Computed values

RPBE, under hydrostatic pressure gives chalcopyrite ZnGeP2 a B0 of 68 GPa. In experiments on it, the bulk modulus is 79 GPa (energy-dispersive x-ray diffraction in a diamond anvil cell). PET-OMat, Reuss's bound at 300 K, on a structure that the potential relaxed and DFT didn't gives CeCu2Si2 (space group I4/mmm) a B0 of 94 GPa. In the lab, it shows a bulk modulus of 110 GPa. r²SCAN predicts that CuMnO2 (space group C2/m) has a B0 of 129 GPa. Experiment gives it a bulk modulus of 116 GPa (monoclinic distorted delafossite, powder, synchrotron XRD in diamond anvil cell). r2SCAN+D3 predicts that inyoite (CaB3O3(OH)5·4H2O) has a B0 of 33 GPa. r²SCAN predicts that blythite (Mn5Si3O12) has a B0 of 153 GPa. Experimentally, Mn5Si3O12 (Ia-3d) has a bulk modulus of 151.6 GPa (garnet (blythite), isothermal, high-pressure X-ray diffraction). r2SCAN+rVV10 predicts that NiO (space group Fm-3m) has a B0 of 224 GPa. Experimentally, NiO (Fm-3m) has a bulk modulus of 191 GPa. r2SCAN0 gives Ti2CS (space group P63/mmc) a B0 of 203 GPa. In experiments on Ti2CS (P63/mmc), the bulk modulus is 191 GPa (powder, 298 K, high-pressure XRD). B3LYP gives chalcopyrite CuAlS2 a B0 of 72 GPa. When it is measured, the bulk modulus is 99 GPa (300 K, X-ray diffraction under pressure). r²SCAN predicts that half-Heusler HfCoSb has a B0 of 153 GPa. optB88-vdW predicts that calcite-type CdCO3 has a B0 of 100 GPa. As measured, CdCO3 (R-3c) has a bulk modulus of 97 GPa.